Simulation summary

Crystal	Space group	Case	Method	Result	experiment
NaCrGe₂O₆ pyroxene	-	-	r2SCAN+U	density 4.59 g/cm³	-
RaIBr	P6̄2m, No. 189	-	r2SCAN+rVV10	heat of formation -2.33 eV/atom	-
CaSi(BO3)2	Ibam	-	DFT-PBE	density 2.62 g/cm³; signed distance to the hull of all other phases (positive above) 83 meV per atom; cohesion energy 6.43 eV/atom	-
SrNp₃As₃	R3c, No. 161	-	DFT-PBE	density 9.64 g/cm³; signed distance to the hull of all other phases (positive above) 109 meV per atom; cohesion energy 4.35 eV/atom; electronic DOS g(E_F) 2.49 per eV per atom	-
LiInSn2	P212121	-	DFT-r2SCAN	net magnetic moment μ 0.00 μB per atom	-
ThRu₃B₂	P6/mmm, No. 191	(101̄0) face	DFT-r2SCAN	surface energy 2.31 J/m^2	-
LiNiPO4	Imma	-	r2SCAN+U	cell volume per atom 8.8 Å³ per atom	LiNiPO4 (Pnma): volume = 9.81 Å³/atom (diffraction)
TlZnPO₄	P2₁, No. 4	-	DFT-r2SCAN	heat of formation -2.00 eV/atom	-